Simulation summary

Formula, Space group, Case, Functional, Remark, Result, experimental value
Fe2PtNi2, Cm, +3% biaxial strain in the (001) plane, GGA-PBEsol, -, volume 12.0 Å³ per atom, -
rutile TiO2, -, +1.5% (100) biaxial strain, GFN1-xTB (tight binding), without LO-TO splitting, highest zone-center phonon 656 cm⁻¹, "unstrained TiO2 (rutile, P42/mnm): highest zone-centre phonon = 826 cm⁻¹ (B2g, highest Raman-active mode)"
SnPbGe2, P-4m2, -0.75% uniaxial strain along [100], GGA-PBE, doubtful, density of states within about 0.2 eV of the Fermi level 0.131 states/eV per atom, -
CuAu-type LiBi, -, at 4 gigapascals, GGA-PBEsol, -, lattice constant a 3.274 Å; lattice constant c 3.946 Å; density 8.477 g/cm³; mean distance to the nearest neighbour 3.042 Å; shortest distance from Li to its first shell of neighbours 3.042 Å; longest distance from Li to its first shell of neighbours 3.274 Å, "LiBi (L1_0, P4/mmm) at ambient pressure: a = 4.75 Å (face-centred tetragonal cell); LiBi (tetragonal, P4/mmm) at ambient pressure: density = 7.43 g/cm³ (X-ray)"
nitratine (NaNO3), -, +1.2% (0001) biaxial strain, PET-OMAD-S (machine-learned potential), -, volume 12.6 Å³ per atom, unstrained NaNO3 (R-3c): volume = 12.28 Å³/atom (diffraction)
ordered PbSe0.4Te0.6, No. 12, -0.5% (001) biaxial strain, DFT-LDA, doubtful: the gap is so narrow that the bands may be inverted, hole mass (harmonic mean over directions) 0.071 m_e, -
YScInN3, No. 12, at 4 gigapascals, r²SCAN, -, volume 12.7 Å³ per atom, -
Sc2GaAl3N6, No. 8, -2% (100) biaxial strain, GGA-PBE, -, electron effective mass 0.34 electron masses, -
WVO4, Cmmm, -, r²SCAN+rVV10, -, density of states within about 0.2 eV of the Fermi level 0.287 states/eV per atom; spin polarisation near the Fermi level 73.89 %; largest spin moment on one atom 1.760 μB, -
ordered Sn0.5Si0.5O2, No. 82, -, WC, -, electron effective mass 0.61 electron masses, -
WMo, Amm2, -1.5% uniaxial strain along [010], PET-OMat-S (machine-learned potential), -, "energy relative to the unstrained cell 4.485 meV/atom; uniaxial stress, positive in tension -5.923 GPa", -
FeCoB, Ima2, -1% biaxial strain in the (001) plane, GGA-PBE, -, volume 8.8 Å³ per atom, -
Co2Pt2SiGe, No. 6, -, GGA-PBE, -, volume 13.3 Å³ per atom, -
WO3, No. 113, -, GGA-PBE, doubtful, electron effective mass 0.36 electron masses, "WO3 (P21/c): electron mass = 0.9 m_e (298 K, approximate value)"
Zn3SSe2, No. 119, -, Stillinger-Weber (force field), -, volume 21.9 Å³ per atom, -
TiTaNbCo9, Amm2, -, PET-OMat-S (machine-learned potential), without LO-TO splitting, highest zone-center phonon 264 cm⁻¹, -
Hf3Ti4N7, No. 12, -, GGA-PBEsol, -, formation energy -1.88 eV per atom, -
Li2PbPSb, P4mm, -, GGA-PBEsol, -, density 5.438 g/cm³; mean distance to the nearest neighbour 2.657 Å; lattice constant a 3.824 Å; lattice constant c 7.809 Å; mean distance from the Sb site to its 5 nearest neighbours 2.872 Å, -
CaCdF4, No. 166, +2.25% (10-10) biaxial strain, DFT-LDA, -, theoretical smallest direct gap 4.117 eV, -
AlGaSb2, P4/mmm, -, PBE+D3, -, volume 23.9 Å³ per atom, -
NaV2O5, Pmmn, started as Pmn21, r²SCAN0, -, largest spin moment on one atom 0.669 μB, -
ZrPtS4, P2/m, -, PBE+D3(BJ), -, electron effective mass 0.45 electron masses, -
AgCu2Sn, No. 25, -1.5% [001] uniaxial strain, GGA-PBEsol, -, lattice constant a 4.437 Å; lattice constant b 5.629 Å; lattice constant c 4.914 Å; density 9.571 g/cm³; mean distance to the nearest neighbour 2.717 Å; shortest distance from Ag to its first shell of neighbours 2.690 Å, -
ScZnInO4, No. 160, +3% biaxial (0001) strain at constant perpendicular cell length, SevenNet-l3i5 (machine-learned potential), -, "energy relative to the unstrained cell 24.19 meV/atom; mean in-plane stress, positive in tension 9.217 GPa", -
ordered Ge0.25Si0.75, No. 10, -0.5% [100] uniaxial strain, GGA-PBE, -, volume 21.2 Å³ per atom, -
Mg3Hg3Zn2Se8, Cmm2, on the lattice of Cd3Hg3Zn2Se8, r²SCAN, -, elastic Debye temperature 205.2 K, -
AlNbN2Br2, No. 6, -0.5% (100) biaxial strain, PBE+D3(BJ), -, theoretical band gap 0.97 eV, -
pyrite-type ZnSe2, No. 205, -2% [110] uniaxial strain, GGA-PBEsol, "doubtful: the k-points may have missed a band edge, or a crossing of bands", electron effective mass 0.40 electron masses, -
CaFeO2, No. 123, in the unit cell of CaCuO2, SCAN, -, magnetic moment 0.89 μB per atom, -
AlGaCO, R3m, -, GGA-PBEsol, -, volume 11.9 Å³ per atom, -
PdCu3InBi, No. 187, -, PET-MAD-S 1.6 (machine-learned potential), -, volume 17.0 Å³ per atom, -
tetragonal WSi2, No. 139, -2% [100] uniaxial strain, LAK, -, volume 13.3 Å³ per atom, unstrained WSi2 (I4/mmm): volume = 13.48 Å³/atom (diffraction)